DFT results

- ordered W<sub>0.5</sub>Mo<sub>0.5</sub>N (P-3m1), +2% isotropic strain within the (11-20) plane: r2SCAN lattice constant a 2.879 Å, lattice constant c 17.55 Å, density 12.38 g/cm³, mean distance to the nearest neighbour 2.188 Å, shortest distance from N to its first shell of neighbours 2.178 Å, longest distance from N to its first shell of neighbours 2.236 Å
- Sr<sub>2</sub>CuO<sub>4</sub> (I4/mmm), -1.5% [001] uniaxial strain: LDA lattice constant a 3.807 Å, lattice constant c 11.89 Å, density 5.836 g/cm³, mean distance to the nearest neighbour 2.030 Å, shortest distance from Cu to its first shell of neighbours 1.876 Å, longest distance from Cu to its first shell of neighbours 1.904 Å [experiment: unstrained Sr2CuO4 (I4/mmm): a = 3.795, c = 12.507 Å (oxygen content 4-δ)]
- tetragonal BaSnF₄: PBE+D3(BJ) lattice constant a 4.403 Å, lattice constant c 10.87 Å, density 5.232 g/cm³, mean distance to the nearest neighbour 2.343 Å, shortest distance from F to its first shell of neighbours 2.096 Å, longest distance from F to its first shell of neighbours 2.640 Å [experiment: a = 4.354 Å (tetragonal ordered fluorite-type, powder, diffraction), density = 5.15 g/cm³ (tetragonal, X-ray density)]
- O3-KCrS<sub>2</sub>, -2.4% isotropic strain within the (0001) plane: r2SCAN lattice constant a 3.560 Å, lattice constant c 21.57 Å, density 3.265 g/cm³, mean distance to the nearest neighbour 2.592 Å, shortest distance from K to its first shell of neighbours 3.088 Å, longest distance from K to its first shell of neighbours 3.088 Å [experiment: unstrained KCrS2 (F5_1, R-3m): a = 3.62, c = 21.16 Å]